Simulation summary

With MS-PBEl, we obtain for a (001)-oriented surface of CaV2O6 (calcium metavanadate) (C2/c, monoclinic) (film 5.6 angstroms in thickness) a computed lowest direct band-gap energy E_dir of 3.188 eV.
With optB86b-vdW, we obtain for a (010) film of YAlO3 (about 11 Å thick (on the ordered crystal's own axes), with S for the outermost O) a computed lowest direct band-gap energy E_dir of 1.973 eV.
With HISS+SOC, we obtain for a (110)-oriented surface of double perovskite Ba2CdTeO6 (film 11.8 angstroms in thickness) a computed lowest direct band-gap energy E_dir of 3.406 eV. When bulk Ba2CdTeO6 (I4/m) is measured, the band gap is 3.3 eV (powder, diffuse reflectance).
With DFT (PBEsol), we obtain for GaAl2B2N5 (Imm2) a computed lowest direct band-gap energy E_dir of 2.792 eV.
With r2SCAN meta-GGA, we obtain for a (001)-oriented surface of CsAuTe (Pmma, orthorhombic) (film 7.3 angstroms in thickness) a computed lowest direct band-gap energy E_dir of 1.583 eV.
With mBEEF, we obtain for a (100)-oriented surface of Al2BP2As (I-4m2, tetragonal) (film 9.1 angstroms in thickness) a computed lowest direct band-gap energy E_dir of 0.842 eV.
With HSE06 hybrid DFT, we obtain for the (001) surface of Mg2GeSi2O8 (C2/m) (7.6 Å film) a computed lowest direct band-gap energy E_dir of 4.037 eV.
Calculations on a (11-20)-oriented surface of SrCaAg2As2 (P-3m1, trigonal) (film 4.5 angstroms in thickness) with HSE06 hybrid DFT yield a computed lowest direct band-gap energy E_dir of 0.824 eV.
With SOGGA, we obtain for a (100)-oriented surface of YCuS2 (Pnma, orthorhombic) (film 13.3 angstroms in thickness) a computed lowest direct band-gap energy E_dir of 1.823 eV.
Calculations on a (100)-oriented surface of Cd2HgS2Te (I-4m2, tetragonal) (film 6.5 angstroms in thickness) with vdW-DF3-opt1 yield a computed lowest direct band-gap energy E_dir of 0.769 eV.
Calculations on a 2D slab of HfMo2O8 (hafnium molybdate) (P-3m1, trigonal) (2-layer) with HSE06 hybrid DFT yield a computed lowest direct band-gap energy E_dir of 4.891 eV.
Calculations on a (110)-oriented surface of InGa2Al2N5 (I4mm, tetragonal) (film 4.3 angstroms in thickness) with r2SCAN meta-GGA yield a computed lowest direct band-gap energy E_dir of 1.387 eV.
Calculations on a (100)-oriented surface of Ca4GeS5 (I4, tetragonal) (film 8.9 angstroms in thickness) with DFT (PBEsol) yield a computed lowest direct band-gap energy E_dir of 2.398 eV.
With HSE06 hybrid DFT, we obtain for a (010)-oriented surface of Y2Se3 (yttrium sesquiselenide) (C2/c, monoclinic) (film 12.0 angstroms in thickness) a computed lowest direct band-gap energy E_dir of 2.797 eV.
Calculations on InAlSe2 (C2/c, monoclinic) with HSE06 hybrid DFT yield a computed lowest direct band-gap energy E_dir of 1.514 eV.
With HISS+SOC, we obtain for the (11-20) surface of KIrS2 (R3m) (12.9 Å film) a computed lowest direct band-gap energy E_dir of 1.780 eV.